First-principles data

Li7VN4 (P-43m) by DFT (r2SCAN) => calculated Eg 2.91 eV
Pt2BiSb (P-6m2) by r2SCAN+rVV10 => bulk elastic modulus 134 GPa
rhombohedral MgO3Zr (R-3, #148) by DFT (r2SCAN) => calculated minimum direct energy gap 5.12 eV
PdSnSe (P213), (110) surface by r2SCAN+rVV10 => surface formation energy 1.04 J/m^2
cubic AlY3(221) surface (Pm-3m, #221) by DFT (r2SCAN) => surface formation energy 1.06 J/m^2
monoclinic Ga2Mn3O8(110) surface (C2/m, #12) by r2SCAN+U+rVV10 (remark: may be polar) => surface formation energy 1.52 J/m^2
sulvanite-type Cu3Te4V by derived from a search for surface states (r2SCAN+rVV10) => fraction of the bulk semilocal band gap retained at the surface 79 %
tetragonal MgTe2Zn (P-4m2, #115), Na-for-Mg substitution by the study of a defect (r2SCAN+rVV10, against HSE06's band edges, with one trapped carrier's self-interaction removed) => ΔHf of the defect at EF = E_VBM + Eg/2 in its most favorable growth limit 0.50 eV
orthorhombic AsGe2Te3 (Immm, #71) by r2SCAN+rVV10 => E_form 0.06 eV/atom
monoclinic Ge4O9Sn (C2, #5) by the study of doping limits (r2SCAN, against HSE06's band edges) => n-type doping limit (E_CBM − EF) 1.69 eV
orthorhombic Al2SSe2 (Imm2, #44) by DFT (r2SCAN) => average volume per atom 24.4 Å³ per atom
hexagonal GeMnNb (P-62m, #189) by DFT (r2SCAN) => average volume per atom 15.4 Å³ per atom [observed: volume 14.94 Å³/atom (diffraction)]
monoclinic AlMgO4Sc(001) surface (P21/m, #11) by r2SCAN+rVV10 => surface formation energy 0.78 J/m^2
Cr2Mn3Ga (P4/mmm), (110) surface, slab: large by DFT (r2SCAN) => r²SCAN adsorption energy of H -0.559 eV
hexagonal Fe3Zn4 (P63/m, #176) by DFT (r2SCAN) => crystallographic density Dx 7.96 g/cm³, E_hull (compound itself excluded from the hull) 33 meV atom⁻¹, cohesive energy per atom 2.83 eV/atom, DOS at the Fermi level 0.35 per eV per atom
hexagonal CGe3Y5(10-12) surface (P63/mcm, #193) by r2SCAN+rVV10 => surface formation energy 1.25 J/m^2
tetragonal O4SiZn2 (I-42d, #122) by r2SCAN+rVV10 => crystallographic density Dx 4.71 g/cm³, E_hull (compound itself excluded from the hull) -19 meV atom⁻¹, cohesive energy per atom 5.08 eV/atom [observed: O4SiZn2 (willemite, R-3): density 3.9 g/cm³]
orthorhombic BaGa2Se2Te2 (Cccm, #66) by r2SCAN+rVV10 => bulk elastic modulus 29 GPa
ScSbO4 (C2/c) by hybrid DFT (HSE06) => magnetization M 0.00 μ_B/atom
tetragonal GaZr3 (P42/n, #86) by DFT (r2SCAN) => crystallographic density Dx 6.67 g/cm³, E_hull (compound itself excluded from the hull) 32 meV atom⁻¹, cohesive energy per atom 5.34 eV/atom, DOS at the Fermi level 1.07 per eV per atom
triclinic K2Se3Sn (P-1, #2) by r2SCAN+rVV10 => bulk elastic modulus 17 GPa
Fe5Ge (P-3m1), interstitial P by DFT (r2SCAN) => excess volume of the cell with one added P atom over the pristine cell 16.1 Å3, change in total magnetization of the cell upon insertion of one P atom -1.41 μB
monoclinic Cu2S3SeSiZn (Pc, #7) by DFT (r2SCAN) => bulk elastic modulus 82 GPa
La3SbS6 (Cmc21) by an optimally tuned hybrid (PBE-based, with a spin-orbit correction) => calculated optimally tuned hybrid-functional separation between the lowest direct gap and the fundamental gap 0.16 eV
orthorhombic B7FeHo3 (Cmcm, #63) by DFT (r2SCAN) => bulk elastic modulus 177 GPa
orthorhombic BaCuLaS3 (Pnma, #62) by hybrid DFT (HSE06) => calculated Eg 1.92 eV
orthorhombic Mn2Ni (Immm, #71) by DFT (r2SCAN) => square root of the Fermi-surface average of v_F² 4.69 10⁵ m/s, a-axis plasma frequency 3.98 eV, Drude plasma frequency for E ∥ b 5.13 eV, ωp,c 5.14 eV
Li24CuNb7O28 (P1) by DFT (r2SCAN) => shear elastic modulus 51 GPa, tensile modulus 129 GPa
cubic HgMg3Te4 (P-43m, #215), neutral Te vacancy, in the tellurium-rich limit by r2SCANh => formation energy 2.75 eV
rhombohedral CdHgSeTe(11-20) surface (R3m, #160) by r2SCAN+rVV10 => E_vac − E_VBM 5.34 eV
triclinic MoO16Sn7 (P-1, #2) by DFT (r2SCAN) => shear elastic modulus 105 GPa, tensile modulus 273 GPa
trigonal GaIn32O72Sc15 (P3, #143) by DFT (r2SCAN) => magnetization M 0.00 μ_B/atom